Band gap, by material and method

NpFe4Al8 (I4/mmm). Calculations give 0.00 eV with r²SCAN. In the lab it is 0 eV (a metal, no gap).

YNiSi3 (Cmmm). Calculations give 0.00 eV with GGA-PBE, 0.00 eV with GGA-PBEsol and 0.00 eV with r²SCAN. In the lab it is 0 eV (a metal, no gap).

TaFe2 (P63/mmc). Calculations give 0.00 eV with DFT-LDA, 0.00 eV with GGA-PBEsol and 0.00 eV with r²SCAN. In the lab it is 0 eV (metallic, no gap).

15R-SiC (R3m). Calculations give 1.96 eV with GGA-PBE, 3.20 eV with GW (G0W0@r2SCAN) and 2.33 eV with r²SCAN. Measurements give 3.0 eV (15R, indirect), 2.9 eV (15R, 300 K) and 3.02 eV (15R, 0 K, indirect).